DFT results

Task: estimate the GGA-PBEsol result for Fe2Pt (space group I41/amd).
Answer: lattice constant a 3.687 Å, lattice constant c 22.58 Å, density 13.28 g/cm³, mean distance to the nearest neighbour 2.598 Å and shortest distance between two atoms 2.593 Å

Task: estimate the GGA-PBEsol result for a neutral C interstitial in BaLaPt8B2 (space group P6/mmm) (36-atom cell, from the pure elements).
Answer: formation energy 3.13 eV

Task: estimate the HISS result for the (1 1 0) orthorhombic SnSr2O4 surface (space group Cmce) (10.4 Å slab).
Answer: calculated band gap 4.58 eV
In the lab, bulk SnSr2O4 (Cmce) shows an optical gap of 4.6 eV (roughly, at an unstated temperature, by optical absorption).

Task: estimate the PBEsol+DMFT result for the (0 0 1) trirutile Ta2NiO6 surface (13.5 Å slab).
Answer: largest lasting moment of a d shell in the paramagnet 1.935 μB and largest instantaneous moment of a d shell 1.959 μB

Q: What does SevenNet-l3i5 (machine-learned potential) give for a Sn atom occupying an In lattice site (Sn_In) (14-fold site) in rhombohedral In3MgCa4 (space group R-3m) (substitution level 1/12)?
A: The substitution energy is -0.43 eV.

Q: What does r²SCAN+D3(BJ) give for the (100) surface of GaAl4PAs4 (space group Imm2) (8.0 Å film) (remark: doubtful: it includes the strain energy of another functional's geometry)?
A: The surface energy is 1.00 J/m2.

Task: estimate the r²SCAN+D3(BJ)+SOC result for neutral interstitial N (N_i) in tetragonal BiPd14Zr (space group P4/mmm) (vs. pure elements, 32 atoms/cell) (remark: doubtful: it includes the strain energy of another functional's geometry).
Answer: formation energy 1.59 eV

Q: What does HSE give for the (10-10) hexagonal Pd2YSi surface (space group P6_3/mmc) (7.3 Å slab)?
A: The calculated band gap is 0.00 eV.

Task: estimate the r²SCAN result for the (1 0 1) tetragonal Zn3Fe4 surface (space group I4/mmm) (8.6 Å slab).
Answer: calculated band gap 0.00 eV

Task: estimate the SevenNet-0 (machine-learned potential) result for monoclinic BiAuMgTe3 (space group P2_1/m).
Answer: formation energy -0.37 eV/atom

Q: What does HSE give for neutral antisite Y on the Cu sublattice (Y_Cu) in A-site-ordered perovskite Cu3Cr4YO12 (supercell of 40 atoms) (remark: doubtful)?
A: The net spin moment of the cell is 14 μB and the largest spin moment on one atom is 2.410 μB.

Q: What does GGA-PBEsol give for tetragonal ZnFe2Hf2 (space group P4/mbm)?
A: The density of states within about 0.4 eV of the Fermi level is 0.999 states/eV per atom, the spin polarisation near the Fermi level is -3.38 % and the largest spin moment on one atom is 0.187 μB.

Task: estimate the HISS result for the (11-20) hexagonal Ni5Pd surface (space group P-6m2) (6.3 Å slab).
Answer: calculated band gap 0.00 eV

Task: estimate the r²SCAN+rVV10+SOC result for the (0 1 0) monoclinic GaSc3N4 surface (space group C2/m) (6.2 Å slab).
Answer: ionization energy 4.08 eV

Task: estimate the r²SCAN result for Ni9Al2Si (space group P4/mmm).
Answer: lattice constant a 3.504 Å, lattice constant c 10.51 Å, density 7.855 g/cm³, mean distance to the nearest neighbour 2.455 Å and mean distance from Si to its 12 nearest neighbours 2.448 Å

Task: estimate the WC result for the (100) surface of LaSc2Ga4 (space group Immm) (10.2 Å film).
Answer: work function 3.42 eV

Q: What does GGA-PBEsol give for a neutral Sr vacancy (V_Sr) in orthorhombic Ga3Co2Sr (space group Cmcm) (vs. pure elements, 24 atoms/cell)?
A: The formation energy is 2.09 eV.

Q: What does GGA-PBEsol give for a (110) film of SrCd2 (about 11 Å thick, with Mg for the outermost Cd)?
A: The work function is 3.00 eV.

Task: estimate the GGA-PBEsol result for the (10-10) hexagonal AlCoU surface (space group P-62m) (5.6 Å slab) (remark: doubtful).
Answer: net magnetic moment 0.60 μB/atom

Q: What does BLYP give for the (1 1 0) tetragonal Y2La3Mg surface (space group P4/mmm) (10.3 Å slab) (remark: doubtful: it includes the strain energy of another functional's geometry)?
A: The surface energy is 0.70 J/m2.

Q: What does SOGGA give for the (1 0 1) tetragonal AgY4 surface (space group I4/mmm) (3.5 Å slab)?
A: The work function is 2.93 eV.

Task: estimate the SCAN+rVV10 result for the (11-20) trigonal Zn2HgS2Se surface (space group P3m1) (7.9 Å slab).
Answer: electron affinity 4.30 eV

Q: What does r²SCAN give for a Si atom occupying a Ge lattice site (Si_Ge) in orthorhombic CoTiGe (space group Pnma) (substitution level 1/8)?
A: The density of states within about 0.4 eV of the Fermi level is 0.705 states/eV per atom.

Task: estimate the r²SCAN+rVV10 result for the (3 1 1) cubic Rh3Nb surface (space group Pm-3m) (3.5 Å slab).
Answer: density of states within about 0.2 eV of the Fermi level 1.374 states/eV per atom

Q: What does BLYP give for the (0 0 1) cubic GaYF6 surface (space group Fm-3m) (12.2 Å slab) (remark: doubtful: it includes the strain energy of another functional's geometry)?
A: The surface energy is 0.68 J/m2.

Task: estimate the r²SCAN result for the (1 1 0) orthorhombic Pd3Cs2S4 surface (space group Fmmm) (5.4 Å slab).
Answer: electron affinity 3.03 eV

Task: estimate the MS0 result for an Al atom occupying a Li lattice site (Al_Li) in ilmenite-type NbLiO3 (space group R-3) (substitution level 1/8).
Answer: net spin moment of the cell 2 μB and largest spin moment on one atom 0.277 μB

Task: estimate the HSE06+D3(BJ) result for a Ru atom occupying a W lattice site (Ru_W) in tungstenite (WS2) (space group P6_3/mmc) (substitution level 1/8).
Answer: calculated widest gap near the Fermi level 0.238 eV, calculated gap between filled and empty levels 0.238 eV, net spin moment of the cell 2 μB and largest spin moment on one atom 0.839 μB
In experiments on WS2 (layered van der Waals crystal, P63/mmc), the band gap is 1.4 eV (300 K, ionic liquid-gated ambipolar transistor transfer curves).

Q: What does r²SCAN give for a neutral native F interstitial (F_i) in elpasolite CrNaK2F6 (supercell of 30 atoms)?
A: The net spin moment of the cell is 8 μB and the largest spin moment on one atom is 2.533 μB.

Task: estimate the r²SCAN result for neutral antisite Ir on the Fe sublattice (Ir_Fe) in cubic IrFeV6 (space group Pm-3) (vs. pure elements, 32 atoms/cell) (remark: doubtful: the reference from which the result counts may be unsound).
Answer: formation energy -2.05 eV

Q: What does GGA-PBEsol give for the (1 1 0) tetragonal SnHf8 surface (space group I4/mmm) (13.4 Å slab)?
A: The surface energy is 2.09 J/m2.

Q: What does DFT-LDA give for a neutral Zn vacancy (V_Zn) (site 5 of 6) in rhombohedral Zn6CdTe7 (space group R3m) (vs. pure elements, 42 atoms/cell) (remark: doubtful: it includes the strain energy of another functional's geometry)?
A: The formation energy is 2.32 eV.